DFT results

Ca3 Mg1 O4 (space group Pm-3m) by r2SCAN -> crystallographic density D_x 3.37 g/cm^3, decomposition energy ΔE_d (compound minus competing phases) 113 meV per atom, E_coh per atom 5.46 eV per atom
Ca1 I4 Li1 Na1 (space group Pnma) by PBEsol ΔSCF, scaled to measurement -> estimated E_abs (Ce³⁺, lowest 4f→5d) 3.45 eV